Formula & Symmetry & System & experiment & Method & Volume [Å³/atom] \\
\hline
GeBiSb$_3$Te$_7$ & P3m1 & ε$_{biax}$ = -1.5% in the (0001) plane & - & rev-vdW-DF2 & 31.6 \\
Ge$_3$Si$_3$N$_8$ & R3 & - & - & PET-OMat-S+D3(BJ) (machine-learned potential) & 10.5 \\
SnGeSi2S8 & Pmmm & - & - & PBE+D3 & 19.8 \\
PbZnSeTe & R3m & - & - & r2SCAN+rVV10+SOC & 31.7 \\
ruthenium nickel silicide RuNiSi$_2$ & P4/mmm & - & - & SevenNet-l3i5 (machine-learned potential) & 12.1 \\
Te & Pmma & - & Te (P3221): volume = 33.77 Å³/atom (diffraction) & PBE & 32.9 \\
Sn$_3$GeO$_8$ & Pmm2 & - & - & PBE & 11.9 \\
Ga5AlP4As2 & Cm & - & - & MACE-MPA-0 (machine-learned potential) & 21.7 \\
Ti-Ta-Nb-Co compound TiTa$_2$NbCo$_8$ & R3m & ε_[0001] = -1.6%, uniaxial & - & PBEsol & 12.0 \\
tin magnesium oxide SnMgO$_2$ & P4mm & pressure: 2 GPa & - & PBE+D3(BJ) & 15.9 \\
EuCd3Zn8 & I41/amd & - & - & PBE+U & 18.7 \\
zeta-Nb$_4$C$_3$ & - & - & - & MEAM (force field) & 12.9 \\
24R-SiC & - & ε$_{biax}$ = +1.5% in the (0001) plane & unstrained SiC (24-layer polytype, R3m): volume = 10.37 Å³/atom (diffraction) & PET-OMAD-S (machine-learned potential) & 10.6 \\
barium niobium tin oxide Ba$_2$NbSnO$_6$ & P4/mmm & - & - & PBEsol & 14.3 \\
Al2InGaO6 & R3 & +0.8% uniaxial strain along [11-20] & - & PET-OMAD-S+D3(BJ) (machine-learned potential) & 9.6 \\
GeSi$_2$ & P-3m1 & - & - & PET-OMAD-S (machine-learned potential) & 20.8 \\
MgZnSe2 & Fd-3m & - & - & PBEsol & 19.3 \\
rhenium molybdenum oxide ReMoO$_6$ & P4/mmm & pressure: 2.5 GPa & - & PBEsol & 13.3 \\
zirconium hafnium selenide Zr$_3$HfSe$_8$ & Pmm2 & - & - & PBE+D3(BJ) & 25.8 \\
calcium thallium vanadium oxide Ca$_2$Tl$_3$VO$_6$ & Fddd & - & - & PBE+U & 15.6 \\
Mo-Mn-Pb compound MoMnPb$_4$ & P6$_2$22 & - & - & PBE & 23.5 \\
GeSi$_7$ & Amm2 & ε_[001] = +0.5%, uniaxial & - & CHGNet 0.3.0 (machine-learned potential) & 20.9 \\
Pb2SiGe3 & P3m1 & - & - & PBE & 29.2 \\
GeSi$_5$N$_8$ & Pm & ε$_{biax}$ = -2% in the (001) plane & - & PBEsol & 10.5 \\